| Crystal | Symmetry | Functional | Remark | Result | lab value |
|---|---|---|---|---|---|
| CaFe2O4-type BaDy2O4 | - | HSE06 | 4f levels left out | theoretical minimum direct band gap 4.75 eV; theoretical energy gap including spin-orbit interaction 4.74 eV | - |
| RbZn2(BO3)Cl2 | R32 | HSE06 | - | theoretical minimum direct band gap 5.93 eV; theoretical energy gap including spin-orbit interaction 5.54 eV; mass density 2.90 g cm⁻³; E_hull (compound itself excluded from the hull) -30 meV/atom | optical gap = 6.25 eV (UV absorption edge) |
| tetragonal Y3Ge6N11 | P4bm | HSE06 | - | theoretical minimum direct band gap 4.20 eV | - |
| tetragonal MgCdGe2As4 | I-4 | HSE06 | - | theoretical minimum direct band gap 1.11 eV; theoretical energy gap including spin-orbit interaction 1.05 eV | - |